First-principles data

- yttrium boride YB (No. 63), (1 0 0) slab, film thickness 5.3 Å: r²SCAN work function 3.7 eV
- Au4Cu (I4/mmm), neutral Au-on-Cu antisite, 25-atom cell: HSE06 (remark: doubtful) density of states within about 0.4 eV of the Fermi energy 0.211 states/eV per atom
- magnesium cadmium zinc telluride MgCdZn$_{3}$Te$_{5}$ (No. 160), (11$\bar{2}$0) slab, film thickness 8.8 Å: AM05 EA 3.3 eV
- hafnium zirconium tungsten carbide HfZr$_{3}$WC$_{5}$ (No. 160), tantalum atom occupying a hafnium lattice site (TaHf), site fraction 1/4: HSE06 (remark: doubtful: it includes the strain energy of another functional's geometry) substitution energy E$_{sub}$ 0.3 eV
- palladium indium antimonide Pd$_{12}$InSb$_{3}$ (No. 123), neutral indium antisite on the palladium site (InPd) (site 3 of 5), supercell size: 32 atoms, reference: pure elements: r²SCAN formation enthalpy 1.3 eV
- HfSn2S2TeSe3 (Cm): r2SCAN+D3(BJ) density of states within about 0.4 eV of the Fermi energy 0.178 states/eV per atom
- barium cadmium phosphide Ba$_{2}$CdP$_{2}$ (No. 36): PBEsol (remark: without LO-TO splitting) top zone-centre optical mode 245 1/cm
- FeNi2 (Cmcm), (001) surface, 3.5 Å film: PBEsol density of states within about 0.2 eV of the Fermi energy 1.224 states/eV per atom, spin polarisation in the vicinity of the Fermi level -65.81 %, maximum local spin moment 2.915 μ_B
- titanium gallium fluoride TiGa$_{2}$F$_{8}$ (No. 12), lead atom occupying a gallium lattice site (PbGa), site fraction 1/6: r²SCAN substitution energy E$_{sub}$ 1.3 eV
- RhZnSn intermetallic (No. 216): PET-OMAD-S (machine-learned potential) softest optical mode frequency at q = 0 (negative if unstable) 152.6 1/cm
- Au$_{2}$CuSn intermetallic (No. 160): HISS K$_{0}$ 92 GPa
- hafnium iron boride HfFeB$_{4}$ (No. 65): PBEsol (remark: without LO-TO splitting) top zone-centre optical mode 1019 1/cm
- Pd8Ag, (100) film, about 8 Å thick ({110} on the underlying cubic axes), with Au for the outermost Pd: MVS density of states within about 0.2 eV of the Fermi energy 0.890 states/eV per atom
- calcium magnesium phosphide CaMg$_{5}$P$_{4}$ (No. 164), (11$\bar{2}$0) slab, film thickness 4.2 Å: BEEF-vdW surface energy σ 0.9 J/m²
- (0 1 0) Li$_{2}$BrI surface (No. 8), film thickness 10.8 Å: HISS E$_{vac}$ − E$_{VBM}$ 7.6 eV
- HfZrCu6 (Pmm2), neutral Zr vacancy, 32-atom cell: PBEsol density of states within about 0.4 eV of the Fermi energy 0.503 states/eV per atom
- tantalum niobium nitride Ta$_{2}$Nb$_{5}$N$_{7}$ (No. 187), phosphorus atom occupying a nitrogen lattice site (PN) (site 3 of 4), 4.76% P substitution: r²SCAN a 2.971 Å, lattice constant c 20.30 Å, mean distance between the dopant and its 6 nearest neighbours 2.360 Å, lattice volume change on a per-atom basis 2.248 %
- AuCu$_{3}$Sn$_{2}$Bi$_{2}$ intermetallic (No. 156), neutral gold antisite on the copper site (AuCu) (next to 1 Au, 1 Cu and 6 Sn), supercell size: 32 atoms, reference: pure elements: PBEsol formation enthalpy -0.3 eV
- strontium molybdenum sulfide SrMo$_{6}$S$_{8}$ (No. 148), bromine atom occupying a sulfur lattice site (BrS) (3-fold site), site fraction 1/16: r²SCAN density of states within about 0.4 eV of the Fermi energy 0.446 states/eV per atom
- strontium rhodium copper antimonide Sr$_{2}$Rh$_{4}$CuSb$_{3}$ (No. 115), neutral interstitial krypton atom (Kr$_{\mathrm{i}}$), 30-atom supercell: HSE06 density of states within about 0.4 eV of the Fermi energy 0.485 states/eV per atom
- DyCuSn (P63mc): TASK density of states within about 0.2 eV of the Fermi energy 1.519 states/eV per atom, spin polarisation in the vicinity of the Fermi level -93.64 %, maximum local spin moment 4.749 μ_B
- Ag$_{5}$Zn$_{2}$Ga$_{4}$ intermetallic (No. 12): SevenNet-l3i5 (machine-learned potential) softest optical mode frequency at q = 0 (negative if unstable) 20.70 1/cm
- RbHgSbSe3 (P21/c), In substituting for Hg, 1 in 4: HSE06 (remark: doubtful: the k-mesh, or the interpolation on it, may be too coarse) calculated largest gap near E$_{F}$ 1.102 eV [experiment: undoped RbHgSbSe3 (P21/c): optical gap = 1.7 eV (roughly, at an unstated temperature, by diffuse reflectance)]
- Ga$_{6}$SbAs$_{5}$ (No. 157), neutral interstitial copper atom (Cu$_{\mathrm{i}}$), 36-atom supercell: r²SCAN largest displacement of a host atom 0.152 Å